First-principles data

FeScGe2O7 in C2, #5
functional: r2SCAN+U
net magnetic moment μ: 0.00 μB/atom

antiperovskite Sr3PbO in Pm-3m
functional: HSE06 hybrid DFT
calculated E_gap: 0.17 eV

AgBiS2 in Fd-3m
functional: DFT (PBE)
E_f: -0.23 eV atom⁻¹
experiment: AgBiS2 (phase not stated): formation enthalpy = -118.6 kJ/mol (298 K, EMF)

RbNaPtSe2 in Cmc21, #36
functional: r2SCAN+rVV10
D_calc: 5.89 g cm⁻³
energy relative to competing phases: 31 meV atom⁻¹
E_coh: 3.66 eV atom⁻¹

NaBSe3 in Cc, #9, spin-unpolarized
functional: r2SCAN+rVV10
calculated E_gap: 1.36 eV

LiZrPtZn in F-43m, #216
functional: DFT (PBEsol)
net magnetic moment μ: 0.00 μB/atom

MnTiSe4 in P2/m, #10
functional: r2SCAN+rVV10
volume per atom: 21.6 Å³/atom

YAuPb in Pnma, #62, spin-unpolarized
functional: r2SCAN meta-GGA
volume per atom: 24.5 Å³/atom
experiment: YAuPb (F-43m): volume = 25.39 Å³/atom (diffraction)

Tl3U4O12 in P4/mmm, #123
functional: r2SCAN meta-GGA
volume per atom: 16.6 Å³/atom

NiVSe in Pnma, no spin
functional: DFT (PBE)
bulk modulus: 144 GPa

CrGeO4 in C2/m, #12
functional: r2SCAN+U
net magnetic moment μ: 0.33 μB/atom

Li2Ba in I41/amd, #141
functional: r2SCAN meta-GGA
volume per atom: 39.5 Å³/atom

La2CrVO6 in P21/c, #14
functional: HSE06 hybrid DFT
calculated minimum direct band gap: 2.76 eV
D_calc: 6.66 g cm⁻³

Tl2Zn3Se4 in Ibam, #72
functional: r2SCAN+rVV10
D_calc: 6.82 g cm⁻³
E_coh: 2.93 eV atom⁻¹

FeIr3Ga2 in P-3m1, #164
functional: DFT (PBE)
max. atomic moment: 3.12 μ_B
saturation magnetic polarisation Js: 0.58 T
absolute spin polarisation at the Fermi level: 71 %
energy of the lowest non-ferromagnetic order relative to the ferromagnetic state: 13 meV per magnetic atom

LaPtSb in P4/nmm, #129
functional: DFT (PBE)
D_calc: 9.67 g cm⁻³
energy relative to competing phases: 207 meV atom⁻¹
E_coh: 5.13 eV atom⁻¹
Fermi-level density of states: 0.41 per eV per atom

HfCo3B2 in R-3m
functional: r2SCAN meta-GGA
volume per atom: 9.9 Å³/atom
experiment: HfCo3B2 (P6/mmm): volume = 10.27 Å³/atom (diffraction)

B27 HfB
functional: DFT (PBE)
calculated E_gap: 0.00 eV
experiment: HfB (phase not stated): band gap = 0 eV (a metal, no gap)

Rb2CuNiCl6 in Cmmm
functional: r2SCAN+rVV10
volume per atom: 22.7 Å³/atom

TlAu3Te2 in P-3m1
functional: HSE06 hybrid DFT
calculated E_gap: 0.79 eV

Li2BeF4 in Fd-3m, #227
functional: the RPA on the volume (on PBEsol's orbitals)
RPA equilibrium volume: 8.29 Å³/atom
experiment: Li2BeF4 (R-3): volume = 10.82 Å³/atom (diffraction)

LaUSi2Te6 in P2/c
functional: DFT (PBE)
volume per atom: 39.1 Å³/atom

ScV3O6 in P1
functional: r2SCAN+U
E_f: -2.85 eV atom⁻¹

NaZnGa in Cmcm, #63
functional: r2SCAN meta-GGA
volume per atom: 18.5 Å³/atom